First-principles data

When pyrite-type SnO2 is calculated with DD-RSH-CAM, the computed largest gap near E_F is 3.608 eV and the computed energy separation between the highest filled and lowest empty states is 3.608 eV. Experimentally, SnO2 (P42/mnm) has a band gap of 3.6 eV (0 K).

We ran DFT-PBEsol on a Zn(Ca) center in perovskite CaTiO3 (Pnma) (on 1 of 8 sublattice sites) and found that its computed largest gap near E_F is 2.630 eV and its computed energy separation between the highest filled and lowest empty states is 2.630 eV. Experimentally, undoped CaTiO3 (Pnma) has a band gap of 3.51 eV (powder, 295 K, UV-vis).

When orthorhombic InGa5P2As4 (Pmm2) is calculated with DFT-HSE06, the computed largest gap near E_F is 1.418 eV and the computed energy separation between the highest filled and lowest empty states is 1.418 eV.

We ran DFT-PBEsol on Er substituting for Ti in TiO2-II (Pbcn) (1 in 16) and found that its computed largest gap near E_F is 2.261 eV and its computed energy separation between the highest filled and lowest empty states is 0.281 eV. In experiments on TiO2 (Pbcn), the band gap is 3.18 eV (powder, nanostructure, valence-loss EELS and UV-VIS diffuse reflectance).

We ran r²SCANh on Ir substituting for Ta in LaTaO4 (Cmc21) (1 in 4) and found that its computed largest gap near E_F is 1.593 eV, its computed energy separation between the highest filled and lowest empty states is 1.593 eV, its net μ_spin per cell is 2 Bohr magnetons and its maximum spin magnetic moment on a single atom is 0.941 Bohr magnetons.

When a Cu(Zn) center in tetragonal ZnGaAlS4 (I-4) (on 1 of 5 sublattice sites) is calculated with DFT-HSE06, the computed largest gap near E_F is 2.458 eV, the computed energy separation between the highest filled and lowest empty states is 1.220 eV, the net μ_spin per cell is 1 Bohr magnetons and the maximum spin magnetic moment on a single atom is 0.521 Bohr magnetons.

We ran DFT-HSE06 on trigonal Ga2AlAs3 (P3m1) and found that its computed largest gap near E_F is 1.696 eV and its computed energy separation between the highest filled and lowest empty states is 1.696 eV.

We ran DFT (LDA) on a Fe(Zn) center in ilmenite-type ZnGeO3 (R-3) (on 1 of 8 sublattice sites) and found that its computed largest gap near E_F is 1.212 eV and its computed energy separation between the highest filled and lowest empty states is 0.000 eV.